Calculated properties

spinel mercury chromium selenide; SCAN; ΔE$_f$ -0.67 eV/atom
A15 niobium-tin (Pm-3n, No. 223); PBEsol, at 300 K with vibrations, on the crystal relaxed again in that; average volume per atom 18.3 Å³/atom; vs observed: volume = 18.33 Å³/atom (diffraction)
NiPS3 (C2/m); PBE0; calculated minimum vertical gap between the valence and conduction bands 3.86 eV; vs observed: band gap = 1.6 eV (monoclinic, approximate)
RuO2 (P42/mnm), on the r2SCAN structure; RPA; ΔE$_f$ -1.01 eV/atom; vs observed: formation enthalpy = -305 kJ/mol (tetragonal, 298 K)
α-dysprosium(III) sulfide; revPBE+D3; unit cell dimension a 7.180 Å; unit cell dimension b 3.834 Å; c 14.947 Å; vs observed: a = 7.282, b = 3.878, c = 15.14 Å (295 K, powder X-ray diffraction, on the paper's own axes)
Sn2P2S6 (Pc); DFT (LDA); average volume per atom 21.1 Å³/atom; vs observed: volume = 22.86 Å³/atom (diffraction)
stephanite (Ag$_5$SbS$_4$), at the r2SCAN geometry; r²SCAN0; calculated minimum vertical gap between the valence and conduction bands 2.51 eV; vs observed: band gap = 1.62 eV (stephanite, powder, diffuse reflectance spectroscopy)
rock salt europium telluride; LAK; average volume per atom 37.2 Å³/atom; vs observed: volume = 35.68 Å³/atom (diffraction)
neodymium(III) telluride (Pnma, No. 62); DFT-PBEsol; ΔE$_f$ -1.47 eV/atom; vs observed: Nd2Te3 (phase not stated): formation enthalpy = -190 kcal/mol, or -1.65 eV/atom (298 K)
Tl$_2$Hg$_3$S$_4$ (thallium mercury sulfide) (C2/c, No. 15); vdW-DF-cx; average volume per atom 25.1 Å³/atom; vs observed: volume = 25.07 Å³/atom (293 K, diffraction)
rock-salt CoO (Fm-3m); BLYP (remark: the mean of the levels into which its lower symmetry splits it); TO phonon frequency at Γ 316 1/cm; vs observed: zone-centre TO phonon = 349 cm⁻¹ (infrared)
CeCo3B2 (P6/mmm); optB86b-vdW; sound velocity, longitudinal 6.58 km/s; shear wave velocity 3.69 km/s; Debye temperature θ$_D$ 549 K; vs observed: Debye temperature = 278 K (calorimetric, specific heat)